Calculated properties

CaCo2Si2 in I4/mmm / r2SCAN / shear modulus 90 GPa / Young's modulus 217 GPa
FeNbTe2 in P2_1/c, No. 14 / r²SCAN+rVV10 (remark: the magnetic order is undecided) / net magnetic moment 0.50 μB/atom
Li2CuSb in F-43m, No. 216 / r²SCAN+rVV10 / net magnetic moment 0.00 μB/atom
GaAlAsP in R3m, No. 160 / derived from AFQMC on cohesion (with the RPA's size correction) / correlation contribution to the cohesive energy 1.63 eV per atom
wurtzite GaAs in P6_3mc, No. 186 / AFQMC on cohesion (against r²SCAN+rVV10) / correction by AFQMC to the cohesive energy -0.09 eV per atom
Ba4SnS5 in Cm, No. 8 / r²SCAN+rVV10 / density 4.41 g/cm³ / energy above competing phases 65 meV/atom / cohesive energy 4.79 eV/atom
Ba4Sr2Y3Sb3O18 in P1 / diffusion Monte Carlo on cohesion (with LDA's fixed nodes) / cohesive energy by diffusion Monte Carlo 5.745 eV per atom
LaPtSb in F-43m, No. 216 / r2SCAN / bulk modulus 92 GPa
ZnAlSbTe in R3m, No. 160 / AMSET (on r²SCAN's bands) / mobility of electrons in the cell 873.2 cm²/(V s) / mobility of holes in the cell 196.0 cm²/(V s)
Ca12Be17O29 in F-43m, No. 216 / diffusion Monte Carlo on cohesion (with LDA's fixed nodes) / cohesive energy by diffusion Monte Carlo 5.818 eV per atom
YFe2Ge2 in I4/mmm, (102) surface / r2SCAN / surface energy 1.44 J/m2
La12Ni6Pb in Im-3, (110) surface, no spin / r2SCAN / surface energy 0.84 J/m2
MgHg2Se3 in Imm2, No. 44 / AMSET (on r²SCAN+U's bands) / mobility of electrons in the cell 555.9 cm²/(V s) / mobility of holes in the cell 15.1 cm²/(V s)
HgCd4Te5 in R3m, No. 160 / r²SCAN+rVV10 / volume 34.6 Å³/atom
In3GaN4 in Cm / G0W0 from r²SCAN / least direct gap by G0W0 from r2SCAN 0.88 eV / excess of the least direct gap over the band gap by G0W0 from r2SCAN 0.00 eV
K2P2S6 in Immm, (100) surface / r²SCAN+rVV10 / surface energy 0.23 J/m2
Ti3SnO8 in Cmmm / r²SCAN+U+rVV10 / net magnetic moment 0.00 μB/atom
Mn2Co3Si in P63/mmc, (11-22) surface / r2SCAN / surface energy 2.21 J/m2
Fe2AuGaTe4 in I-42m, No. 121 / UppASD on a fit to orders in HSE06 (remark: near the ordering temperature) / frequency of the highest magnons at 300 K 8.8 THz
HoMnSi in Pnma, No. 62 / r2SCAN / density 7.33 g/cm³ / energy above competing phases -6 meV/atom / states at Fermi level 0.75 per eV per atom
orthorhombic Cr2Mo3O12 / r²SCAN+DMFT on the frontier bands at 600 K, paramagnetic / gap of the paramagnet by DMFT on the frontier bands 3.7 eV / lasting local moment by DMFT on the frontier bands 3 μB
CuFe2V3O12 in P-1, No. 2 / r²SCAN+U / formation energy -1.88 eV/atom
MgCu2-type CaAl2(100) surface / r2SCAN / work function 3.29 eV
V3Ga2N(110) surface in P4_132, No. 213 / r2SCAN / work function 4.39 eV
Cd3Al2Se6 in R3, No. 146 / r2SCAN / bulk modulus 36 GPa
Er2Fe2Ge2C in C2/m, No. 12 / r2SCAN (remark: 4f moments left out) / net magnetic moment 0.00 μB/atom
Cr3GeN in P-42_1m, No. 113 / PBEsol+DMFT at 600 K with a fixed double counting / magnetic ions' share of the states at the poorer edge of the gap by DMFT, taken as 0 if there is no gap or a wide band sets it 0.00 %
GdCoAl4(010) surface in Cmcm, No. 63 / r2SCAN / surface energy 1.51 J/m2
GeV4Se4S4 in F-43m, No. 216 / r2SCAN / lead of the best altermagnetic order over the best other -9.4 meV per magnetic atom
V2O5 in C2/m / r²SCAN+rVV10 (remark: without LO-TO splitting) / highest zone-center phonon frequency 1035 cm-1; vs expt.: V2O5 (layered V2O5 (PDF 41-1426), Pmmn): highest zone-centre phonon = 996 cm⁻¹ (powder, operando Raman spectroscopy)
BaCuSn2 in Cmcm / r2SCAN / density 6.60 g/cm³ / energy above competing phases 22 meV/atom / states at Fermi level 0.45 per eV per atom
D022 TiAl3 / r2SCAN / shear modulus 97 GPa / Young's modulus 228 GPa; vs expt.: shear modulus = 93 GPa (tI8, polycrystal, average of single-crystal constants), Young's modulus = 215 GPa